Computed values

cubic Li3Ag [Fm-3m] was studied in PBEsol, where its E_f equals -0.13 eV atom⁻¹.

Measurements on the (001) surface of Fe (Im-3m) find a work function of 4.67 eV ((001) face). The (001) facet of alpha-iron (9.8 Å film) was studied in PBEsol, where its WF equals 4.04 eV.

A two-dimensional structure of tetragonal bismuthyl chloride [P4/nmm] (1 layer) was studied in LDA, where its conduction band minimum below the vacuum level equals 5.02 eV.

Within r2SCAN, the (100) facet of tetragonal Zn4Se2TeS [I-42m] (14.2 Å film) is found to have a computed band-gap energy of 1.03 eV.

Within PW91, the (001) facet of Pt2Mo-type VNi2 (3.8 Å film) (remark: doubtful: it includes the strain energy of another functional's geometry) is found to have a surface formation energy of 2.62 J m-2.

Within HSE06, rhombohedral Ba2LaTaO6 [R-3] is found to have a computed widest band gap in the vicinity of the Fermi level of 5.087 eV and a computed energy gap between occupied and unoccupied states of 5.087 eV.

A neutral vacant Rb site (Vac(Rb)) in cubic perovskite rubidium magnesium fluoride (40-atom cell) was studied in r2SCAN+rVV10, where its net spin magnetic moment per cell equals 1 μ_B and its maximum local spin moment equals 0.047 μ_B.

The (110) surface of CaB6 [Pm-3m] (8.8 Å film) was studied in PBE, where its surface formation energy equals 2.94 J m-2.

The (11-20) facet of trigonal InAlN2 [P3m1] (9.9 Å film) was studied in HSE06@PBE, where its conduction band minimum below the vacuum level equals 4.00 eV.

Within PBE0@PBE, rhombohedral NaLiTaNbO6 [R3] is found to have a computed band-gap energy of 6.91 eV.

orthorhombic MoPt [Pmma] was studied in PBEsol (remark: doubtful: it includes the strain energy of another functional's geometry), where its E_f equals -0.34 eV atom⁻¹.

The (110) facet of tetragonal RuCuAl2 [P4/mmm] (10.7 Å film) was studied in LDA, where its surface formation energy equals 1.92 J m-2.

The (11-20) facet of hexagonal Ca3S2Se [P-6m2] (10.0 Å film) was studied in PBEsol, where its computed minimum direct energy gap equals 2.080 eV.

Within SevenNet-l3i5 (machine-learned potential), the (100) facet of monoclinic TiNbGeSi3 [C2] (8.4 Å film) is found to have a surface formation energy of 1.70 J m-2.

Within PBEsol, monoclinic Si2GeO6 [C2] is found to have an ε(0) of 5.2.

Within LDA, wurtzite aluminium phosphide [P63mc] is found to have a cell parameter a of 3.837 Å and a unit-cell edge length c of 6.303 Å.

monoclinic SnSi5C6 [C2] was studied in HSE06@PBE, where its computed widest band gap in the vicinity of the Fermi level equals 2.264 eV and its computed energy gap between occupied and unoccupied states equals 2.264 eV.

The (110) facet of tetragonal HfNbC2 [P4/mmm] (9.1 Å film) was studied in PBE, where its mean nearest-neighbour distance equals 2.203 Å, its film thickness measured between the outermost atomic centers equals 6.881 Å and its shortest interatomic distance d_min equals 2.067 Å.

In the lab, PbS (Fm-3m) shows an ionisation energy of 5 eV (photoemission threshold). Within PBEsol, the (001) facet of galena (lead sulphide) (11.8 Å film) is found to have an ionization potential (IP) of 4.43 eV.

Within PBEsol, monoclinic SrHfNb2O8 [Cm] is found to have a mean separation ⟨d⟩ between niobium and its 6 closest neighbors of 1.994 Å.

Within PBE, hexagonal PrHg2 [P6/mmm] (remark: not the ground state) is found to have a density of states within about 0.2 eV of the Fermi energy of 1.909 states/eV per atom, a Fermi velocity averaged over the Fermi surface of 1.596 10⁵ m/s, a spin polarization P close to the Fermi level of 78.53 % and a maximum local spin moment of 2.254 μ_B.

Within r2SCAN, the (010) facet of orthorhombic TaWGe2Si2 [Amm2] (4.6 Å film) is found to have a WF of 4.50 eV.

A film with its surfaces parallel to the (11-20) planes of GaAlAs2 (about 8 Å thick ({110} on the underlying cubic axes), with P for the outermost As) was studied in HSE06@PBE, where its computed minimum direct energy gap equals 2.138 eV.

Within PBE, the (11-20) facet of hexagonal Y2In [P63/mmc] (10.6 Å film) is found to have a computed band-gap energy of 0.00 eV.

Si on the Pd site (Si(Pd)) in AuCu3-type ScPd3 (1 in 24) was studied in PBEsol, where its density of states within about 0.4 eV of the Fermi energy equals 0.294 states/eV per atom.

Within r2SCAN, a (111) film of CdF2 (about 10 Å thick) is found to have an ionization potential (IP) of 8.48 eV.

Within PBE+D3(BJ), Ge on the Sb site (Ge(Sb)) in trigonal antimony triiodide (under -0.5% of biaxial strain in the (0001) plane, 1 in 8) is found to have a cell parameter a of 7.356 Å, a unit-cell edge length c of 20.43 Å, an average distance from the impurity site to the 6 nearest atoms of 2.909 Å and a change in average atomic volume of -0.674 %.

Within PBE, a neutral Zn vacancy (site 2 of 2) in CdZn2O3 [P3m1] (24-atom cell) (remark: doubtful: the moment doesn't fit the electron count, so bands are partly filled on this k-mesh) is found to have a net spin magnetic moment per cell of 1.76 μ_B and a maximum local spin moment of 0.244 μ_B.

In experiments on Ti2GaC (P63/mmc), a = 3.07, c = 13.52 Å (MAX phase). Ti2GaC MAX phase [P63/mmc] was studied in PBEsol, where its cell parameter a equals 3.045 Å and its unit-cell edge length c equals 13.30 Å.

In experiments on bulk YNbO4 (C2/c), the optical gap is 4.3 eV (luminescence excitation spectrum). The (001) surface of YNbO4 [P2/c] (10.5 Å film) was studied in HSE06@PBE, where its computed band-gap energy equals 5.53 eV.

The (11-20) facet of trigonal CdZnTe2 [P3m1] (6.6 Å film) was studied in PBE, where its computed band-gap energy equals 2.00 eV.

Within RPBE, a neutral vacant Hg site (Vac(Hg)) (site 3 of 3) in monoclinic Cd2Hg3Se2Te3 [Cm] (30-atom cell, from the pure elements) (remark: doubtful: it includes the strain energy of another functional's geometry) is found to have an E_form of 1.54 eV.